DFT results

MnNi5 (Cmmm, orthorhombic) was studied in DFT (r2SCAN) (remark: without LO-TO splitting), where its highest optical phonon frequency at Γ equals 289 1/cm.
Within DFT (r2SCAN), ScTa3Zr2 (P-62m, hexagonal) is found to have a D_calc of 10.41 g cm⁻³, an average nearest-neighbour interatomic distance of 3.033 Å, an a-axis length of 5.278 Å, a c of 5.091 Å and a mean Ta-site bond distance (CN = 12) of 3.071 Å.
Ti3Ta2NbW3Al3 (Imm2) was studied in DFT (PBEsol), where its formation energy per atom equals -0.17 eV atom⁻¹.
Within r²SCAN+D3(BJ)-ATM, KMgSbCl6 (P312) is found to have a min. optical phonon freq. at Γ (imag. as negative) of 19.26 1/cm, a mean electronic dielectric constant ε_∞ of 3.045, a n_∞ (orientational average) of 1.745 and an optical birefringence (extraordinary minus ordinary) of -0.140.
Within SOGGA, Sc2InAlGa2N6 (Pm, monoclinic) is found to have a cell volume per atom of 10.3 Å^3/atom.
Ca2Cd3Se4Te (Cm, monoclinic) (uniaxial strain ∥ [100]: +2.25%) was studied in CAM-B3LYP, where its calculated electronic band gap equals 3.66 eV.
Within PET-MAD-S 1.6 (machine-learned potential), Y2AsTe (R-3m, rhombohedral) is found to have a bulk modulus B of 60 GPa.
Within optPBE-vdW, Ga3Al3P2Sb4 (P3m1, trigonal) is found to have a formation energy per atom of -0.24 eV atom⁻¹.
Within PET-OMat-S (machine-learned potential), CaMg2Sb2 (P-3m1, trigonal) (+2% (0001) biaxial strain) is found to have an energy difference ΔE with respect to the unstrained lattice of 6.318 meV/atom and a mean in-plane stress σ_∥ (positive = tensile) of 1.693 GPa.
Within r²SCAN+SOC, MgTiCu4 (Cmmm, orthorhombic) is found to have a mean density of states in a window of roughly ±0.2 eV centred on E_F of 0.408 states/eV per atom.
HfO2 (Pca21) (-0.5% uniaxial strain along [100]) was studied in DFT (LDA), where its calculated electronic band gap equals 4.23 eV. Experiment gives unstrained HfO2 (phase not stated) a band gap of 5.55 eV.
Within optB88-vdW, TiTaNiAu (P4mm, tetragonal) is found to have a mean density of states in a window of roughly ±0.2 eV centred on E_F of 0.510 states/eV per atom and a mean Fermi speed of 4.390 10⁵ m/s.
Within DFT (PBEsol), Mn3Ir (Pm-3n, cubic) (remark: not the ground state) is found to have a net magnetization of 0.79 μ_B/atom.
TiZrSn2Bi2 (P4mm, tetragonal) was studied in hybrid DFT (HSE06), where its min. optical phonon freq. at Γ (imag. as negative) equals 66.38 1/cm.
Within PET-MAD-S 1.6 (machine-learned potential), Ca2NF (R-3m, rhombohedral) is found to have an average lattice thermal conductivity at 300 K of 6.563 W/(m K), a phonon thermal conductivity κ_ph in the plane normal to c at 300 K of 7.952 W/(m K), a κ_L along the c axis at 300 K of 3.785 W/(m K) and an average lattice thermal conductivity of the isotopically pure crystal at 300 K of 6.642 W/(m K).
HfGe (P6_3/mmc, hexagonal) (wurtzite input cell) was studied in DFT (PBEsol) (remark: doubtful), where its phonon contribution to the basal-plane electrical resistivity at 300 K equals 47.92 uOhm cm, its phonon-induced electrical resistivity in the c direction at 300 K equals 14.49 uOhm cm, its electron-phonon coupling strength λ equals 0.123 and its mean free path l_e of conduction electrons at 300 K equals 24.61 nm. Experimentally, HfGe (Pnma) has a resistivity of 160 μΩ cm (polycrystal, 293 K, four-probe).